Calculated properties

r2SCAN0 gives fcc Rh a volume of 13.3 Å³/atom. Experimentally, it has a volume of 13.75 Å³/atom (diffraction).
HSE gives Sn2P2S6 (Pc, no. 7) (remark: it relaxed far from the starting structure) a calculated least direct gap of 2.99 eV.